DFT results

## C2N3Zn in No. 2
optB86b-vdW results
atomic volume: 14.1 A^3/atom

## dithallium tritelluride in No. 9
HSE06 results
calculated E_g: 0.73 eV
expt.: Tl2Te3 (C2/c): band gap = 0.68 eV

## K4HfTiO6 (potassium hafnium titanium oxide) in No. 8
r2SCANh results
atomic volume: 16.7 A^3/atom

## Tl2HgGaTe5 in Imm2
r2SCAN+rVV10 results
optical transmission window width above the lowest-energy plasmon: 0.00 eV
photon-energy span of the hyperbolic band: 1.02 eV
chroma C*: 2
CIELAB lightness: 66
CIELAB a*: -1
b* color value (+ yellow, − blue): 1

## barium hexafluorosilicate in No. 166
HSE06 results
calculated E_g: 10.30 eV

## NaO3RbSi in No. 4
r2SCAN+rVV10 results
atomic volume: 14.4 A^3/atom

## beta′-molybdenum trioxide
r2SCAN results
high-frequency dielectric constant: 5.60
expt.: MoO3 (Pnma): electronic permittivity = 5.31

## rorisite (calcium fluorochloride) in No. 129
r2SCAN+rVV10 results
total magnetic moment per atom: 0.00 μB/atom